Calculated properties

Crystal & Symmetry & Case & Theory & Remark & Result & experiment \\
\hline
SbAsI6 & R3, rhombohedral & - & PBE+D3(BJ) & - & atomic volume 38.3 Å³/atom & - \\
alpha-ZrSi & Pnma, orthorhombic & (100) face, 10.5 Å film & DFT-PBEsol & doubtful: it includes the strain energy of another functional's geometry & surface formation energy 2.63 J/m² & - \\
InBP2 & R3m & (11-20) surface, 5.4 Å film & DFT-PBEsol & - & surface formation energy 0.22 J/m² & - \\
SiO2 & C222_1, orthorhombic & - & Vashishta (force field) & - & atomic volume 14.4 Å³/atom & volume = 15.08 Å³/atom (diffraction) \\
ScZn12 & C2/m, monoclinic & neutral hydrogen in an interstitial position, 26-atom cell & DFT (r2SCAN) & - & DOS near EF (about ±0.4 eV) 0.203 states/eV per atom & - \\
NaLiY2Se4 & C2/m & (010) surface, 8.1 Å film & DFT-PBEsol & - & surface formation energy 0.76 J/m² & - \\
hexagonal CsCdBr3 & - & (10-10) face, 6.6 Å film & DFT (r2SCAN) & - & surface formation energy 0.10 J/m² & - \\
B2 RbBr & - & (110) face, 17.3 Å film & DFT (r2SCAN) & - & electron affinity 1.05 eV & - \\
LiMg2Pt & R-3m & neutral Mg-on-Pt antisite, under +2% of biaxial strain in the (111) plane, 32-atom cell, from the pure elements & r2SCAN+rVV10 & doubtful: it includes the strain energy of another functional's geometry & energy of formation 2.62 eV & - \\
Rh3AgCu4 & P3m1, trigonal & - & DFT (LDA) & doubtful: it includes the strain energy of another functional's geometry & heat of formation 0.12 eV/atom & - \\
MoSeTe & P-3m1, trigonal & isolated sheet, 3 layers & PBE+D3(BJ) & doubtful & ionization energy 4.83 eV & - \\
CdZnTe2 & R3m, rhombohedral & (11-20) face, 4.4 Å film & DFT (LDA) & - & ionization energy 5.54 eV & - \\